Computed values

Within PET-OMAD-S (machine-learned potential), ordered In0.5Ga0.5Sb0.75P0.25 [R3m, rhombohedral] (uniaxial [11-20] strain of +4.5%, laterally clamped) is found to have an energy difference ΔE with respect to the unstrained lattice of 14.51 meV/atom and a uniaxial stress σ (positive in tension) of 3.402 GPa.
NbFe3 [Fm-3m, cubic] was studied in r2SCAN (remark: without LO-TO splitting), where its highest Γ-point phonon frequency equals 265 1/cm.
Within PET-MAD-S 1.6 (machine-learned potential), W5Mo2 [I4/mmm, tetragonal] (+2.4% (001) biaxial strain, out-of-plane dimension fixed) is found to have an energy difference ΔE with respect to the unstrained lattice of 29.24 meV/atom and an average in-plane stress (tensile positive) of 11.86 GPa.
Within PBE, 3C-SiC is found to have a cell volume per atom of 10.5 A^3/atom. In experiments on it, the volume is 10.35 Å³/atom (diffraction).